First-principles data

When Ga$_{3}$NAs$_{2}$ (P3m1, #156) (at a pressure of 6 GPa) is calculated with LDA, the electronic density of states near the Fermi level (within about 0.2 eV) is 0.088 states/eV per atom. We ran r2SCAN on zinc-blende CdS (F$\bar{4}$3m, #216) (remark: without LO-TO splitting) and found that its highest-frequency Γ mode without LO–TO splitting is 228 cm^-1. Experimentally, CdS (F-43m) has a highest zone-centre phonon of 246 cm⁻¹ (film, 4.1 nm, 100 K, in situ resonant Raman). We ran rev-vdW-DF2 on Na$_{2}$TaBiO$_{6}$ (R3, #146) and found that its V/N is 12.7 Å3/atom. We ran PET-OMAD-S (machine-learned potential) on VReSb$_{4}$ (Cm, #8) and found that its bulk modulus K is 107 GPa. When Mg$_{5}$CdSe$_{6}$ (P31m, #157) is calculated with r2SCAN, the V/N is 26.7 Å3/atom. We ran HISS on RuSn$_{2}$ (I4/mcm, #140) and found that its V/N is 19.0 Å3/atom. Experiment gives it a volume of 19.37 Å³/atom (diffraction). We ran HSE06 on Co$_{2}$CuAl$_{3}$ (Cmmm, #65) and found that its electronic density of states near the Fermi level (within about 0.2 eV) is 0.420 states/eV per atom. We ran r2SCAN on MgPtIn (F-43m) (remark: without LO-TO splitting) and found that its highest-frequency Γ mode without LO–TO splitting is 232 cm^-1. We ran PBEsol+DMFT on Ti$_{2}$CoAl$_{3}$ (R$\bar{3}$m, #166) (at a pressure of 8 GPa) and found that its highest long-lived on-site d-electron moment in the paramagnetic (PM) phase is 0.291 Bohr magnetons, its maximum short-time (τ = 0) d-shell moment is 1.650 Bohr magnetons and its quasiparticle mass renormalization is 1.284. When Ba2Sb2S5 (P21/c) is calculated with DD-PBE0, the calculated direct gap E$_{g}$,dir is 2.378 eV. When CSi$_{5}$ (C2/m, #12) is calculated with revTPSS, the electronic density of states near the Fermi level (within about 0.4 eV) is 0.077 states/eV per atom. When Mg2HgZn2Te5 (I-4m2) (at 1.5 GPa) is calculated with r2SCAN (remark: without LO-TO splitting), the highest-frequency Γ mode without LO–TO splitting is 306 cm^-1. When 2H-SiGe (sheared by +1.2% between the [11$\bar{2}$0] and [0001] axes) is calculated with WC, the calculated direct gap E$_{g}$,dir is 0.365 eV. When MoO$_{3}$-II (P2$_{1}$/m, #11) ((001) plane strained biaxially by +4.5%, remaining dimensions unchanged) is calculated with HSE06+BSE, the ground-state direct-exciton binding energy is 1.816 eV, the first bright exciton energy E$_{X}$ is 3.594 eV and the refractive index n at 589 nm with electron-hole interaction is 2.321. In experiments on unstrained MoO3 (Pnma), the refractive index is 2.3. We ran PET-OMat-S+D3(BJ) (machine-learned potential) on Ga2IClBr4 (P1) and found that its V/N is 28.8 Å3/atom. We ran HSE06+BSE on MgZn$_{2}$Se$_{3}$ (Cmc2$_{1}$, #36) and found that its refractive index n at 589 nm with electron-hole interaction is 2.708. When wurtzite InAs (P6$_{3}$mc, #186) (-1.5% isotropic strain within the (0001) plane) is calculated with r²SCAN+D4, the total energy per atom referenced to zero strain is 5.247 meV atom⁻¹ and the average in-plane stress (tensile positive) is -2.019 GPa. When Y$_{2}$ScPt$_{6}$Pd$_{3}$ (C2/m, #12) (-0.75% isotropic strain within the (010) plane) is calculated with SOGGA11, the calculated bandgap is 0.00 eV. We ran PET-MAD-S 1.6 (machine-learned potential) on Ti$_{6}$MoSn (Pm$\bar{3}$, #200) and found that its Voigt–Reuss–Hill shear modulus is 40.06 GPa, its E$_{Hill}$ is 107.8 GPa, its elastic modulus C$_{11}$ is 166.2 GPa, its elastic modulus C$_{12}$ is 91.03 GPa, its elastic modulus C$_{44}$ is 41.79 GPa and its Voigt-Reuss-Hill Poisson ratio ν$_{VRH}$ is 0.345. When A15 Nb$_{3}$Rh (+0.75% isotropic strain within the (001) plane) is calculated with HSE06, the calculated bandgap is 0.00 eV. When unstrained Nb3Rh (A15, Pm-3n) is measured, the band gap is 0 eV (a metal, no gap). We ran r2SCAN on MgSc$_{2}$O$_{4}$ (Imma, #74) (remark: without LO-TO splitting) and found that its highest-frequency Γ mode without LO–TO splitting is 704 cm^-1. When Zr2CO (R-3m) (-1% uniaxial strain along [0001]) is calculated with PBEsol, the basal-plane ρλ is 8.959 10⁻¹⁶ Ω m², the c-axis resistivity–mean free path product is 21.62 10⁻¹⁶ Ω m², the total energy per atom referenced to zero strain is 0.929 meV atom⁻¹ and the uniaxial stress (+ tensile, − compressive) is -2.414 GPa. When Al$_{4}$NAs$_{2}$Sb (I$\bar{4}$2m, #121) (at a pressure of 0.5 GPa) is calculated with PBEsol (remark: doubtful), the relative permittivity ε$_{r}$ (electronic contribution, averaged over directions) is 11.37 and the long-wavelength refractive index n$_{∞}$ averaged over polarisation directions is 3.372. When VCuAl (P4/nmm) is calculated with r2SCAN, the calculated bandgap is 0.00 eV.